First-principles data

| compound | symmetry | system | theory | remark | result | experiment |
|---|---|---|---|---|---|---|
| monoclinic ZnGeO3 (zinc metagermanate) | C2/c, monoclinic | +2.4% strain applied along the [001] axis | rigid-ion Morse (force field) | - | mean atomic volume 14 Å³ per atom | - |
| rhombohedral Ru2PdNi2Si10 | R3m, rhombohedral | - | r2SCAN meta-GGA | - | E_form -0.3 eV/atom | - |
| monoclinic Ge3Si3N8 | C2, monoclinic | ε_biax = +4.5% in the (100) plane | GGA-PBEsol | - | unit-cell edge length a 9.363 Å; lattice constant b 6.939 Å; lattice constant c 6.875 Å; density ρ 4.535 g/cm³; ⟨dNN⟩ 1.787 Å; min. Ge–1NN distance 1.859 Å | - |
| ZrTaGe2 | Pmm2 | at 5 GPa | DFT-LDA | - | mean atomic volume 17 Å³ per atom | - |
| antiperovskite trisodium oxybromide | - | - | PBE+D3 | - | calculated band gap Eg 1.9 eV | - |
| MgCdCl4 | - | freestanding sheet, ΔL/L0 = +4% along the in-plane direction orthogonal to a shortest lattice vector, other dimensions clamped | GGA-PBEsol | - | ionization potential 7.8 eV | - |
| Na6TiVO7 | Pc | - | PBE+U | - | mean atomic volume 15 Å³ per atom | - |
| tetragonal Na2SbNbO6 | P4/mmm, tetragonal | - | GW (G0W0@PBE) | - | calculated direct gap Eg,dir 3.276 eV | - |
| cubic Zn4Se3S | P-43m, cubic | - | rev-vdW-DF2 | - | calculated direct gap Eg,dir 1.179 eV | - |
| monoclinic CdMg3O4 | Cm, monoclinic | - | GGA-PBEsol | - | directional harmonic mean hole mass ⟨1/mh*⟩⁻¹ 1.101 m_0 | - |
| tetragonal SrSnO2 | P4mm, tetragonal | - | PBEsol+D3(BJ) | doubtful: it relaxed to a cell whose proportions differ from the given one's by over 8%; without LO-TO splitting | ω_max(Γ) 368 cm-1 | - |
| trigonal MgZn2O3 | P3m1, trigonal | - | DFT-LDA | doubtful: it includes the strain energy of another functional's geometry | E_form -2.2 eV/atom | - |
| orthorhombic CdHgMg3Se5 | Imm2, orthorhombic | - | PET-MAD-S 1.6 (machine-learned potential) | - | lowest zone-centre optic mode frequency (negative when imaginary) 26.78 cm-1 | - |
| CdGeNBi | P3m1 | - | GGA-PBEsol | - | lowest zone-centre optic mode frequency (negative when imaginary) 46.61 cm-1 | - |
| cubic Eu2PtAu | Fm-3m, cubic | (001) plane strained biaxially by +2.4%, remaining dimensions unchanged | SevenNet-l3i5 (machine-learned potential) | - | strain energy 10.99 meV/atom; ⟨σ∥⟩ (tension positive) 2.791 GPa | - |
| orthorhombic Sn2ZrHfO6 | Pmm2, orthorhombic | - | MACE-MPA-0 (machine-learned potential) | without LO-TO splitting | ω_max(Γ) 660 cm-1 | - |
| rhombohedral Sc3InGaN5 | R3m, rhombohedral | - | SevenNet-0 (machine-learned potential) | without LO-TO splitting | ω_max(Γ) 618 cm-1 | - |
| tetragonal Ca6PSbCl6 | P4/mmm, tetragonal | - | GGA-PBE | - | density ρ 2.511 g/cm³; ⟨dNN⟩ 2.866 Å; unit-cell edge length a 5.858 Å; lattice constant c 11.68 Å; average distance from the Sb site to its 6 nearest neighbors 2.973 Å | - |
| rock-salt lanthanum monotelluride | Fm-3m, cubic | - | WC | - | DOS near EF (about ±0.2 eV) 0.682 states/eV per atom; mean Fermi speed 6.526 10⁵ m/s | - |
| orthorhombic CdZnSSe | Pmm2, orthorhombic | - | GGA-PBE | - | calculated direct gap Eg,dir 1.014 eV | Cd0.5Zn0.5S0.5Se0.5 (wurtzite, P63mc): band gap = 2.45 eV (film, 300 K, optical transmission) |
| orthorhombic AgCdVO4 | Pnma, orthorhombic | -3.6% strain applied along the [001] axis | HSE06 hybrid DFT | - | calculated direct gap Eg,dir 3.538 eV | - |
| hexagonal K6ZnSe4 | P63mc, hexagonal | ε_biax = +0.75% in the (0001) plane | r2SCAN meta-GGA | - | mean atomic volume 33 Å³ per atom | - |
| rhombohedral InGaS2 | R3m, rhombohedral | - | PET-MAD-S 1.6+D3(BJ) (machine-learned potential) | - | elastic stiffness constant C44 11.95 GPa | - |
| GaTe (gallium(II) telluride) | - | freestanding sheet | PBE+D3 | - | ionization potential 5.3 eV | - |
| SnGeSi4O12 | C2 | -1.6% biaxial strain in the (001) plane | GGA-PBEsol | doubtful | directional harmonic mean hole mass ⟨1/mh*⟩⁻¹ 4.118 m_0 | - |
| Be3Hg2ZnTe6 | P3m1 | - | PET-MAD-S 1.6 (machine-learned potential) | - | incompressibility 47 GPa | - |
| orthorhombic GeSiO4 | Cmmm, orthorhombic | +3% strain applied along the [100] axis | rigid-ion Morse (force field) | - | mean atomic volume 9 Å³ per atom | - |
| monoclinic RuCo4Ni2 | Cm, monoclinic | (010) plane strained biaxially by +1.6%, remaining dimensions unchanged | PET-OMat-S (machine-learned potential) | - | strain energy 7.753 meV/atom; ⟨σ∥⟩ (tension positive) 6.707 GPa | - |
| trigonal As2ScB3N6 | P3m1, trigonal | at 8 GPa | GFN1-xTB (tight binding) | - | DOS near EF (about ±0.4 eV) 0.412 states/eV per atom | - |
| cubic TiZrMo4 | F-43m, cubic | at 10 GPa | GGA-PBEsol | - | unit-cell edge length a 7.327 Å; density ρ 8.828 g/cm³; ⟨dNN⟩ 2.738 Å; average distance from the Ti site to its 16 nearest neighbors 3.071 Å | - |
| orthorhombic Ga2AlAs2Sb | Imm2, orthorhombic | - | GGA-PBEsol | - | mean atomic volume 25 Å³ per atom | - |
| V2S2SeTe | P3m1 | - | GGA-PBE | - | net spin moment 0.3 μ_B/atom | - |